Computed values

crystal, symmetry, case, theory, remark, result, measured
Zr2B, R-3m, -, optB88-vdW, -, N(E) within ~0.4 eV of EF 0.705 states/eV per atom, -
β-ThNa2F6, -, "(10-10) surface plane, 20.7 Å film", DFT (r2SCAN), -, electron affinity (EA) 1.0 eV, -
Ni2Zr2Sc, P4/mbm, "(100) surface plane, 3.6 Å film", hybrid DFT (HSE06), -, computed Eg 0.0 eV, -
Sn4NiLa2, Amm2, "(010) surface plane, 4.5 Å film", hybrid DFT (HSE06), -, N(E) within ~0.2 eV of EF 0.491 states/eV per atom, -
Bi2O2Te, I4/mmm, "point defect Pd_{Bi}, 1 in 10", hybrid DFT (HSE06), -, N(E) within ~0.4 eV of EF 0.164 states/eV per atom, -
TaZr2Si2, P4/mbm, "point defect Bi_{Si}, 25% Bi", DFT (r2SCAN), "doubtful: the average over energy may be far from the value at the Fermi level itself, and can even change the other way", N(E) within ~0.4 eV of EF 0.406 states/eV per atom, -
AsS, C2/m, "neutral point defect F_{i}, 36-atom cell", HSE06+D3(BJ), -, N(E) within ~0.4 eV of EF 0.084 states/eV per atom, -
NbTaHf2Ge2, Immm, -, PET-MAD-S 1.6 (machine-learned potential), -, E_form -0.7 eV/atom, -
SnTaTi, I4/mmm, "(001) surface plane, 7.3 Å film", DFT-PBEsol, -, surface energy γ 1.0 J/m^2, -
ZrNa2TeO6, R-3, "(11-20) surface plane, 8.3 Å film", hybrid DFT (HSE06), -, E_vac − E_VBM 7.5 eV, -
EuZn2Si2, Fmmm, -, PET-OMat-S (machine-learned potential), -, volume 19 Å3/atom, -
InPd12Sc3, P4/mmm, -, TM, -, N(E) within ~0.4 eV of EF 0.702 states/eV per atom, -
FePt3, P4/mmm, "W substituting for Fe, 1 in 8", r2SCAN+rVV10, -, substitution energy -0.2 eV, -
NiPt5Fe4, P4/mmm, -, DFT (r2SCAN), -, K0 219 GPa, -
CuNiCo2, I-4m2, "(100) surface plane, 3.5 Å film", HSE12s, "doubtful: the run may have ended in a false, metastable or unconverged electronic or spin state", electron work function 4.2 eV, -
GaTlF6, R-3, "point defect Ge_{Tl}, 1 in 4", DFT (r2SCAN), doubtful, substitution energy -1.5 eV, -
Nb5WCN5, Cm, "neutral N vacancy (site 5 of 5), 36-atom cell, from the pure elements", hybrid DFT (HSE06), doubtful: it includes the strain energy of another functional's geometry, formation enthalpy 2.8 eV, -
Au3Ba4, P-1, -, DFT (r2SCAN), -, volume 42 Å3/atom, -
rutile TiO2, P42/mnm, -, DFT-PBEsol, -, computed Eg 1.8 eV, "band gap 3.03 eV (rutile, bulk)"
Ti2N2S, P6_3/mmc, -, SG4, -, N(E) within ~0.4 eV of EF 0.058 states/eV per atom, -
MgSnGe2O6, R3, "sheet, 1 layer", DFT (LDA), doubtful, electron affinity (EA) 2.6 eV, -
GaPdMg, I4mm, -, MACE-MPA-0 (machine-learned potential), -, volume 16 Å3/atom, -
ReO3, P6/mmm, -, DFT (r2SCAN), -, volume 10 Å3/atom, ReO3 (Pm-3m): volume 13.02 Å³/atom (diffraction)
ZrB2, P-3m1, "point defect Pd_{Zr}, 1 in 18", hybrid DFT (HSE06), -, substitution energy 5.5 eV, -